DFT results

We ran DFT (r2SCAN) on CsMg$_{4}$Sb$_{3}$ in P4/mmm (at 2 GPa) and found that its cell volume per atom is 30.1 Å³/atom.
We ran PET-OMAD-S (machine-learned potential) on Ca$_{2}$PdAu in Amm2 and found that its cell volume per atom is 23.4 Å³/atom.
When B$_{2}$AsP in P-4m2 is calculated with DFT (PBEsol), the cell volume per atom is 12.6 Å³/atom.
When NaCuS in P6$_{3}$/mmc is calculated with DFT (r2SCAN), the cell volume per atom is 17.6 Å³/atom.
We ran DFT (PBEsol) on CsRbInBr5 in Pmmm and found that its cell volume per atom is 38.9 Å³/atom.
When RbScO$_{2}$ in P4/nmm is calculated with DFT (LDA), the cell volume per atom is 16.4 Å³/atom. As measured, RbScO2 (P63/mmc) has a volume of 14.63 Å³/atom (diffraction).
When BeZnGeTe$_{4}$ in I-4 is calculated with r²SCAN0, the cell volume per atom is 28.4 Å³/atom.
When CdSnZn$_{2}$Te$_{4}$ in I-4 (-0.75% uniaxial deformation along [001]) is calculated with DFT (PBEsol), the cell volume per atom is 33.1 Å³/atom.
When Cd$_{6}$Se$_{4}$TeS in Cm is calculated with DFT (r2SCAN), the cell volume per atom is 29.2 Å³/atom.
We ran vdW-DF2 on TlMgAlCl$_{6}$ in P312 and found that its cell volume per atom is 28.4 Å³/atom.
We ran r²SCAN+SOC on Zr6PtSb2 in P-62m and found that its cell volume per atom is 22.0 Å³/atom.
We ran DFT (r2SCAN) on SrLaPSe in R3m and found that its cell volume per atom is 29.6 Å³/atom.
When La$_{2}$GaSi$_{2}$ in Immm is calculated with PET-MAD-S 1.6 (machine-learned potential), the cell volume per atom is 23.6 Å³/atom.
When Sr$_{3}$SnSe$_{4}$ in Pm-3m is calculated with MS0, the cell volume per atom is 30.4 Å³/atom.
We ran DFT (r2SCAN) on Al$_{3}$BAs$_{3}$Sb in P3m1 and found that its cell volume per atom is 22.2 Å³/atom.
When GeBi$_{2}$S$_{4}$ in R-3m is calculated with r²SCAN+rVV10, the cell volume per atom is 24.3 Å³/atom.
When SbSeCl in C2/m (+1% biaxial strain in the (100) plane) is calculated with HSE06+D3, the cell volume per atom is 28.6 Å³/atom.
When HfMn$_{3}$CuZn in R3m is calculated with N12, the cell volume per atom is 12.8 Å³/atom.
We ran DFT (PBEsol) on ScRhAu$_{4}$ in C2/m and found that its cell volume per atom is 16.6 Å³/atom.
We ran DFT (LDA) on ordered Mg$_{0.75}$Cd$_{0.25}$Te in P-43m and found that its cell volume per atom is 32.6 Å³/atom.
When YRuIr in Imma is calculated with r²SCAN+SOC, the cell volume per atom is 17.7 Å³/atom.
When zirconium molybdate in C2/c (-2.25% uniaxial deformation along [001]) is calculated with DFT (r2SCAN), the cell volume per atom is 12.9 Å³/atom. When unstrained ZrMo2O8 (C2/c) is measured, the volume is 13.00 Å³/atom (diffraction).
We ran DFT (PBEsol) on Mg$_{3}$InGaO$_{6}$ in R3m and found that its cell volume per atom is 11.8 Å³/atom.
When YRhC$_{2}$ in Amm2 is calculated with MACE-MPA-0 (machine-learned potential), the cell volume per atom is 13.7 Å³/atom.
When LaRhP in I4$_{1}$md is calculated with r²SCAN+SOC, the cell volume per atom is 20.5 Å³/atom.
We ran PET-OMat-S (machine-learned potential) on LuZr$_{3}$ in P4/mmm and found that its cell volume per atom is 24.5 Å³/atom.
We ran r²SCAN+rVV10 on ordered Ga$_{0.2}$Al$_{0.8}$P$_{0.4}$As$_{0.6}$ in I-4m2 and found that its cell volume per atom is 21.7 Å³/atom.
We ran r²SCAN-L on Sc3NiGa3Si2 in P-62m and found that its cell volume per atom is 16.2 Å³/atom.
When MgTiN$_{2}$ in Pmmn is calculated with DFT (LDA), the cell volume per atom is 11.6 Å³/atom.
When distrontium cuprate in Immm (+2.4% (001) biaxial strain) is calculated with SevenNet-0 (machine-learned potential), the cell volume per atom is 15.4 Å³/atom. In the lab, unstrained Sr2CuO3 (Immm) shows a volume of 14.54 Å³/atom (diffraction).
We ran TM on rocksalt tantalum carbide in Fm-3m and found that its cell volume per atom is 11.0 Å³/atom. Experimentally, it has a volume of 11.04 Å³/atom (diffraction).
When PdAu$_{5}$ in Cmmm is calculated with DFT (r2SCAN), the cell volume per atom is 17.1 Å³/atom.